SrHPO4 (strontium monohydrogen phosphate) (space group P1, #1); r2SCAN+rVV10; energy of formation -2.6 eV per atom [experimental value: SrHPO4 (phase not stated): formation enthalpy -1822 kJ/mol (298 K)]
hexagonal chromium(I) hydride; DFT-PBE; energy of formation 0.0 eV per atom [experimental value: formation enthalpy -6 kJ/mol (298 to 423 K)]
AlPS (space group Pnma, #62); DFT (r2SCAN); energy of formation -0.8 eV per atom
Li2CoW2O8 (space group P-1); DFT-PBE; energy of formation -2.0 eV per atom
Tl2SiS3 (space group P-1, #2); hybrid DFT (HSE06); calculated band gap 2.6 eV [experimental value: band gap 2.6 eV]
CsHf2Se6 (space group Immm); r2SCAN+rVV10; volume 26 Å³ per atom
Gd3Ag2In (space group P-3m1, #164); DFT (r2SCAN); density 8.76 g/cm³; energy above competing phases 3 meV/atom; cohesive energy 3.74 eV/atom; states at Fermi level 0.85 per eV per atom
BaMgI4 (space group I-42m, #121); r2SCAN+rVV10; energy of formation -1.6 eV per atom
ordered Mg0.5Zn0.5P2 (space group P21/c, #14); r2SCAN+rVV10; volume 21 Å³ per atom
Rb2ReI2Cl4 (space group I4/m, #87); r2SCAN with spin-orbit coupling, self-consistent; self-consistent anisotropy constant K in r2SCAN -1.07 MJ/m³; self-consistent anisotropy energy per magnetic atom in r2SCAN -1.909 meV
RaPbO3 (space group Imma, #74); DFT (r2SCAN); net moment 0.0 μB per atom
WMo2S5 (space group Cm, #8); hybrid DFT (HSE06); calculated band gap 0.9 eV
Mn3Si2Te6 (manganese silicon telluride) (space group P-31c, #163); DFT (r2SCAN); largest atomic moment 4.47 μB; magnetisation 0.19 T; lead of parallel spins over the best other order -51 meV per magnetic atom [experimental value: ordered moment 4.2 μB (single crystal, for Mn, 4 K, single-crystal neutron diffraction)]
Rb3ScF6 (space group R-3); DFT (r2SCAN); density 3.55 g/cm³; cohesive energy 4.70 eV/atom
K4BeP2 (space group R-3m); DFT-PBE; volume 33 Å³ per atom [experimental value: volume 32.36 Å³/atom (diffraction)]
LiScBr4 (space group Pmc21); DD-r2SCANH with spin-orbit coupling; calculated band gap 4.6 eV
Chevrel-phase lead molybdenum sulfide, compare: mixture; RPBE against the same mixture; energy in RPBE above the mixture of its competing phases 41 meV per atom
ScTh2PS4 (space group Pmc21); DFT (r2SCAN); density 6.27 g/cm³; cohesive energy 5.96 eV/atom
K3NaS2 (space group P42/mcm); HSEsol; volume 30 Å³ per atom
RbBaHfTaO6 (space group P4/nmm, #129); DFT (r2SCAN); net moment 0.0 μB per atom
Cs2TlNiF6 (space group R-3m, #166); r2SCAN+U; density 5.97 g/cm³; energy above competing phases 40 meV/atom
Na2CuAs (space group Cmcm, #63); DFT-PBE; energy of formation -0.4 eV per atom
MnCrO4 (manganese(II) chromate) (space group Cmmm, #65); r2SCAN+rVV10; largest atomic moment 2.42 μB; magnetisation 0.00 T; size of the spin polarisation at Fermi level 0.0 %; lead of parallel spins over the best other order -15 meV per magnetic atom [experimental value: Mn0.5Cr0.5O2 (alloy, orthorhombically distorted rutile, CaCl2 type, Pnnm): saturation moment per atom 0.107 μB]
CaMn2O4 (space group Pbcm); r2SCAN+U; largest atomic moment 3.30 μB; magnetisation 0.00 T; lead of parallel spins over the best other order -32.6 meV per magnetic atom [experimental value: ordered moment 3.6 μB (orthorhombic, for Mn, 4.2 K)]